## nickeline (NiAs) [P63/mmc]
TPSS results
DOS near EF (about ±0.2 eV): 0.543 states/eV per atom
Fermi velocity averaged over the Fermi surface: 5.944 10⁵ m/s

## Nb3ZrO8 [Cmmm, #65], (010) plane strained biaxially by +3.6%
r²SCAN results
cell parameter a: 7.336 Å
length of lattice vector b: 9.764 Å
c: 3.668 Å
D_calc: 6.295 g/cm^3
avg. NN distance rNN: 2.190 Å
shortest bond length from Zr to its first coordination sphere: 2.224 Å

## Mn2PtNi5 [P4/mmm, #123], uniaxial [100] strain of -3%
PBEsol results
mean atomic volume: 11.4 Å³/atom

## In2GaSb3 [Imm2, #44], uniaxial [010] strain of -4.5%
PET-MAD-S 1.6 (machine-learned potential) results
mean atomic volume: 32.1 Å³/atom

## GeSi5 [P3m1, #156]
PET-MAD-S 1.6 (machine-learned potential) results
K0: 85 GPa

## cubic perovskite TlMnF3
PBEsol results
remark: not the ground state
highest spin magnetic moment among all atomic sites: 4.455 μ_B
experimental value: ordered moment = 4.9 μB (for Mn, neutron powder diffraction)

## Li7NbO6 [R3], +2% biaxial strain in the (10-10) plane
PBEsol results
calculated lowest direct bandgap: 3.982 eV

## NaGaO2 [P3m1, #156]
LDA results
enthalpy of formation: -1.81 eV per atom

## NbMo5 [Cmmm, #65], (001) plane strained biaxially by +2%
LDA results
DOS near EF (about ±0.2 eV): 0.546 states/eV per atom

## Sb4SeTe5 [Cm], at 3 GPa
r2SCAN+D3(BJ) results
cell parameter a: 14.91 Å
length of lattice vector b: 4.149 Å
c: 9.453 Å
D_calc: 6.859 g/cm^3
avg. NN distance rNN: 2.812 Å
shortest bond length from Sb to its first coordination sphere: 2.634 Å

## In4Sb3P [P-43m]
PBE results
K0: 41 GPa

## Ga5AlAs6 [C222]
PBE results
conduction-band effective mass: 0.03 m₀